Simulation summary

Calculations on Ru2PtNi (space group P4/mmm) with PET-OMat-S (machine-learned potential) yield a volume of 13.6 Å³/atom.
With PBEsol, we obtain for NaLaMn2O6 (space group P4/mmm) (non-spin-polarized) a volume of 10.3 Å³/atom.
With vdW-DF, we obtain for seifertite (SiO2) (space group Pbcn) a volume of 8.1 Å³/atom. In experiments on SiO2 (P3221), the volume is 12.54 Å³/atom (diffraction).
Calculations on Mg4ZrSnO8 (space group P2/m) ((001)-plane biaxial strain: +3%) with rigid-ion Morse (force field) yield a volume of 11.8 Å³/atom.
With PET-MAD-S 1.6 (machine-learned potential), we obtain for Sn3Ge4Te7 (space group C2/m) (-1.5% biaxial strain in the (010) plane) a volume of 28.6 Å³/atom.
With PBE, we obtain for CdHgZn2S4 (space group P3m1) (6 GPa) a volume of 21.3 Å³/atom.
With LAK, we obtain for MoP (space group P6_3/mmc) a volume of 14.8 Å³/atom. In experiments on MoP (P-6m2), the volume is 14.35 Å³/atom (diffraction).
With MACE-MPA-0 (machine-learned potential), we obtain for AuIn3 (space group P4/mmm) (remark: doubtful: it relaxed to a cell whose proportions differ from the given one's by over 8%) a volume of 24.6 Å³/atom.
With r²SCAN, we obtain for simple cubic Bi (space group Pm-3m) a volume of 34.3 Å³/atom. Measurements on Bi (R-3m) find a volume of 35.07 Å³/atom (78 K, diffraction).
Calculations on Ti2PdAu (space group Pmm2) (uniaxial [001] strain of +1.5%) with PBEsol yield a volume of 15.7 Å³/atom.
Calculations on Y3Si6N11 (space group P4bm) ((110)-plane biaxial strain: -0.75%) with PET-MAD-S 1.6 (machine-learned potential) yield a volume of 11.7 Å³/atom.
With PBE, we obtain for hcp Co (space group P63/mmc) a volume of 10.8 Å³/atom. In the lab, it shows a volume of 11.07 Å³/atom (diffraction).
With PBEsol, we obtain for In4GaP4As (space group Cm) ((001)-plane biaxial strain: -2%) a volume of 24.3 Å³/atom.
Calculations on bcc Mo with PW91 yield a volume of 15.9 Å³/atom. Measurements on it find a volume of 15.58 Å³/atom (diffraction).
Calculations on ordered In0.5Ga1.5O3 (space group R3) with GFN1-xTB (tight binding) yield a volume of 11.1 Å³/atom.
With PBEsol, we obtain for GaAlAsP (space group Cm) (uniaxial [100] strain of +3%) a volume of 21.8 Å³/atom.
Calculations on CaInNH2 (space group P-6m2) with rev-vdW-DF2 yield a volume of 20.3 Å³/atom.
Calculations on AlBN2 (space group P-6m2) with PBE+D3(BJ) yield a volume of 12.2 Å³/atom.
With PBE, we obtain for Zn2GeP2I2 (space group C2) a volume of 28.4 Å³/atom.
With PBEsol, we obtain for HfGeW2O10 (space group Pmm2) a volume of 12.5 Å³/atom.
With PET-OMat-S (machine-learned potential), we obtain for TaIrO4 (space group P21/c) a volume of 11.6 Å³/atom.
Calculations on Ba2ErNi4O8 (space group Cmmm) with PBE+U yield a volume of 13.8 Å³/atom.
With PBE, we obtain for V3Mn (space group Cmmm) (uniaxial [001] strain of -1.2%) a volume of 12.6 Å³/atom.
Calculations on cubic spinel CdIn2O4 ((110)-plane biaxial strain: -3%) with PBEsol yield a volume of 13.5 Å³/atom. As measured, unstrained CdIn2O4 (Fd-3m) has a volume of 13.75 Å³/atom (diffraction).